HSE06 gives Y2O3 in Pbca a calculated direct gap E_g^dir of 6.13 eV and a calculated E_g^SOC of 6.10 eV. In experiments on Y2O3 (Ia-3), the band gap is 5.6 eV (approximate).

HSE06 predicts that the rubidium indium vanadium oxide Rb3InV2O8 in P-3m1 has a calculated direct gap E_g^dir of 5.08 eV and a calculated E_g^SOC of 5.08 eV.

GW (G0W0@r2SCAN) gives NaMgSb in P4/nmm a calculated direct gap E_g^dir of 2.20 eV, a VBM quasiparticle weight Z of 0.77, a quasiparticle renormalization factor Z at the CBM of 0.78, a calculated E_g^SOC of 1.88 eV and a calculated SOC-corrected minimum direct gap of 2.01 eV.

GW (G0W0@r2SCAN) predicts that GaNH3F3 in Aem2 has a calculated direct gap E_g^dir of 10.01 eV, a VBM quasiparticle weight Z of 0.82, a quasiparticle renormalization factor Z at the CBM of 0.88, a calculated E_g^SOC of 9.92 eV and a calculated SOC-corrected minimum direct gap of 10.01 eV.

HSE06 predicts that the strontium cobalt platinum oxide Sr2CoPtO6 in P21/c has a calculated direct gap E_g^dir of 0.53 eV.

HSE06 gives the francium mercury fluoride FrHg3F7 in C2/m a calculated direct gap E_g^dir of 3.11 eV, a calculated E_g^SOC of 2.81 eV and a calculated SOC-corrected minimum direct gap of 3.01 eV.

HSE06 gives Sn3Se2S2 in C2/m a calculated direct gap E_g^dir of 0.71 eV, a calculated E_g^SOC of 0.69 eV and a calculated SOC-corrected minimum direct gap of 0.71 eV.

HSE06 gives C6H6BrNO2 in P21/c a calculated direct gap E_g^dir of 3.33 eV and a calculated E_g^SOC of 3.24 eV.

r2SCAN+U predicts that CrMgP2O7 in P21/c has a calculated direct gap E_g^dir of 2.19 eV.

GW (G0W0@r2SCAN) predicts that Ga2SbP in I-42d has a calculated direct gap E_g^dir of 1.64 eV, a VBM quasiparticle weight Z of 0.78, a quasiparticle renormalization factor Z at the CBM of 0.78, a calculated E_g^SOC of 1.54 eV and a calculated SOC-corrected minimum direct gap of 1.54 eV.

HSE06 predicts that Se2S in P21 has a calculated direct gap E_g^dir of 2.22 eV, a calculated E_g^SOC of 2.08 eV and a calculated SOC-corrected minimum direct gap of 2.08 eV.

r2SCAN+rVV10 predicts that niobium(V) fluoride in C2/m has a calculated direct gap E_g^dir of 5.54 eV.

GW (G0W0@r2SCAN) predicts that anhydrous zinc sulfate in Pnma has a calculated direct gap E_g^dir of 7.63 eV, a VBM quasiparticle weight Z of 0.81, a quasiparticle renormalization factor Z at the CBM of 0.86, a calculated E_g^SOC of 7.54 eV and a calculated SOC-corrected minimum direct gap of 7.63 eV.

HSE06 gives AuRb2AsS4 in P21/m a calculated direct gap E_g^dir of 1.92 eV, a calculated E_g^SOC of 1.87 eV and a calculated SOC-corrected minimum direct gap of 1.87 eV.

HSE06 predicts that C12H8Cl2CuN4 in P21/c has a calculated direct gap E_g^dir of 3.41 eV.

HSE06 predicts that LiNb3O8 in Cmcm has a calculated direct gap E_g^dir of 4.20 eV and a calculated E_g^SOC of 4.15 eV. As measured, LiNb3O8 (P21/c) has a band gap of 3.89 eV (powder, optical absorption edge).

HSE06 gives C13H12N2O2 in P-1 a calculated direct gap E_g^dir of 3.58 eV and a calculated E_g^SOC of 3.51 eV.

HSE06 predicts that CuAlSe2 in R3m has a calculated direct gap E_g^dir of 0.22 eV, a calculated E_g^SOC of 0.17 eV and a calculated SOC-corrected minimum direct gap of 0.17 eV. Measurements on CuAlSe2 (I-42d) find a band gap of 2.7 eV. Measurements on CuAlSe2 (chalcopyrite, I-42d) find a band gap of 2.67 eV.

HSE06 gives C8H8O4Zn in P-1 a calculated direct gap E_g^dir of 5.64 eV and a calculated E_g^SOC of 5.64 eV.

r2SCAN+rVV10 predicts that Al(HPO4)(H2PO4)·4H2O in P21 has a calculated direct gap E_g^dir of 6.36 eV.

HSE06 gives TlAgMoO5 in C2/c a calculated direct gap E_g^dir of 2.49 eV, a calculated E_g^SOC of 2.35 eV and a calculated SOC-corrected minimum direct gap of 2.47 eV.

HSE06 predicts that AlTe in R3m has a calculated direct gap E_g^dir of 2.42 eV, a calculated E_g^SOC of 1.38 eV and a calculated SOC-corrected minimum direct gap of 2.35 eV.

HSE06 predicts that CeCm2O6 in P-3m1 has a calculated direct gap E_g^dir of 0.20 eV.

HSE06 gives MnS2 in P63mc a calculated direct gap E_g^dir of 0.94 eV.